Computed values

According to r2SCAN+U, NiTcO5 (space group C2/c) has a m*_h,∥c of 0.80 m0 and a m_h* (⊥ bc plane) of 36 m0.

At the r2SCAN meta-GGA level, AgZnAl (space group Imm2) shows a volume-specific absorption cross-section σ_abs/V of a small sphere in H₂O (400–700 nm) of 9.7 μm²/μm³ and a volume-specific absorption cross-section σ_abs/V of a small sphere in H₂O (700–1350 nm) of 2.2 μm²/μm³.

According to r2SCAN meta-GGA, Ca2Pd5As2 (space group P4/mmm, no. 123) has a mean Ca Bader volume of 12.7 Å³, a mean Pd Bader volume of 19.7 Å³ and a mean As Bader volume of 19.1 Å³.

According to r2SCAN shifted to the HSE06 gap, CaBi2O5 (space group C2/c, no. 15) has a refractive index along the b axis at 589 nm of 2.16, a 589 nm refractive index along an indicatrix axis inclined at 35° to a of 2.10 and a n(589 nm) at 36° from c of 2.27.

According to r2SCAN+rVV10, LaO (space group I-43m, no. 217) (remark: metallic, and in good metals electrons carry most of the heat) has a K/G of 3.17, a longitudinal acoustic velocity of 4.70 km s⁻¹, a transverse speed of sound of 2.22 km s⁻¹, a mean sound velocity v_m of 2.49 km s⁻¹, a Debye temp. of 251 K and a minimum phonon thermal conductivity of 0.58 W/(m·K). Measurements on LaO (Fm-3m) find a Debye temperature of 305 K (polycrystal, calorimetric, normal-state heat capacity).

According to r2SCAN meta-GGA, Y2Mg3Zn2 (space group C2/m, no. 12) has a second-order elastic constant C46 of 2.7 GPa.

According to r2SCAN meta-GGA, LaPt2GaAl (space group I-4m2, no. 119) has a mean La Bader volume of 21.2 Å³, a mean Pt Bader volume of 28.0 Å³, a mean Ga Bader volume of 14.2 Å³ and a mean Al Bader volume of 7.4 Å³.

According to r2SCAN meta-GGA, Ti4CoPd3 (space group P4/mmm, no. 123) has a modulus of rigidity (G) of 54.6 GPa, a Young's modulus of elasticity of 147 GPa, a ν of 0.35, a calculated density of 7.92 g/cc, a hydrostatic bulk modulus of 157 GPa and a universal elastic anisotropy (A_U) of 0.77.

At the r2SCAN meta-GGA level, CaY2Au6 (space group P6/mmm, no. 191) shows a reflectivity at 450 nm of 40 %, a reflectivity at 550 nm of 58 %, a reflectivity at 633 nm of 60 % and a reflectivity at 650 nm of 60 %.

At the r2SCAN meta-GGA level, Pb4CdF10 (space group R-3m, no. 166) shows an electron effective mass of 1.30 m0.

According to HSE06 hybrid DFT, NaTl2Cu2F6 (space group C2/m) has a max abs(m) in Cu atomic spheres of 0.42 μ_B.

At the r2SCAN meta-GGA level, V2CrAl (space group P4/mmm, no. 123) shows an unscreened intraband plasma energy of 2.22 eV, a minimum Drude plasma frequency over polarization directions of 0.70 eV, a lowest volume plasmon energy E_p of 18.00 eV, a total solar absorptance of an opaque surface of 46 %, a visible light transmittance of a 10 nm film of 14 % and a spectral width of the hyperbolic regime of 0.00 eV.

At the r2SCAN meta-GGA level, Ba3In2WO9 (space group Immm, no. 71) shows a bandgap pressure coefficient α_P of -12.5 meV/GPa, a calculated hydrostatic deformation potential of the gap (dE_g/dlnV) of 1.77 eV, a calculated direct band gap deformation potential ∂E_g,dir/∂ln V of 1.70 eV and a hydrostatic bulk modulus of 142 GPa.

At the r2SCAN+U level, NiTiWO6 (space group P-31c, no. 163) shows a nearest-neighbour bond length d(W–O) of 1.92 angstrom, a nearest-neighbour bond length d(Ti–O) of 1.96 angstrom and a nearest-neighbour bond length d(Ni–O) of 2.12 angstrom.

At the r2SCAN meta-GGA level, PtAlCrO6 (space group P42nm, no. 102) shows a Pt 5d orbital occupancy per atom of 7.4, a DOS-weighted average of E − E_F over occupied Pt 5d states of -4.47 eV, an Al 3p orbital occupancy per atom of 0.6, a DOS-weighted average of E − E_F over occupied Al 3p states of -5.16 eV, a Cr 3d orbital occupancy per atom of 3.9 and a DOS-weighted average of E − E_F over occupied Cr 3d states of -3.41 eV.

At the r2SCAN meta-GGA level, CrPd9Au2 (space group P4/mmm) shows a d ln M/d ln V of 0.67 and a hydrostatic bulk modulus of 174 GPa.

According to r2SCAN+rVV10, Cs2SeBr4Cl2 (space group I4/mmm) has an energy above the hull (EAH) of 4 meV atom⁻¹, an E_coh per atom of 2.64 eV atom⁻¹ and a calculated density of 4.17 g/cc.

At the r2SCAN meta-GGA level, Y5Ag4Au (space group P4/mmm) shows a formation energy of -0.45 eV atom⁻¹.

At the r2SCAN+rVV10 level, C5H2BrI2N (space group Pnma, no. 62) shows a mean C Bader volume of 9.6 Å³, a mean H Bader volume of 6.5 Å³, a mean N Bader volume of 14.9 Å³, a mean I Bader volume of 43.6 Å³ and a mean Br Bader volume of 34.0 Å³.

According to r2SCAN meta-GGA, CaMgNi2In4 (space group Amm2, no. 38) has a modulus of rigidity (G) of 33.2 GPa, a Young's modulus of elasticity of 86.2 GPa, a ν of 0.30, a calculated density of 6.60 g/cc, a hydrostatic bulk modulus of 71.3 GPa and a universal elastic anisotropy (A_U) of 0.48.

At the r2SCAN+rVV10 level, Sr2AuP (space group P21/m, no. 11) shows a hole effective mass at 8° from the c axis of 0.65 m0, a hole effective mass at 8 degrees from the direction perpendicular to the bc plane of 1.1 m0 and a b-axis hole effective mass of 1.1 m0.

At the r2SCAN+rVV10 level, CsCuCm2S4 (space group Cmcm) shows a mean Cs Bader volume of 33.0 Å³, a mean Cu Bader volume of 13.5 Å³, an average Bader volume of Cm of 19.8 Å³ and a mean S Bader volume of 28.3 Å³.

At the r2SCAN meta-GGA level, CaLa2Rh4As3 (space group P-4m2) shows a mean interband ε″ (800–2500 nm) of 22.

According to r2SCAN meta-GGA, Y3Ir (space group Pnma, no. 62) (remark: metallic, and in good metals electrons carry most of the heat) has a K/G of 3.07, a longitudinal acoustic velocity of 3.58 km s⁻¹, a transverse speed of sound of 1.71 km s⁻¹, a mean sound velocity v_m of 1.92 km s⁻¹, a Debye temp. of 190 K and a minimum phonon thermal conductivity of 0.43 W/(m·K). In experiments on it, the Debye temperature is 197 K (cementite Fe3C-type orthorhombic, ceramic, calorimetric, low-temperature heat capacity fit).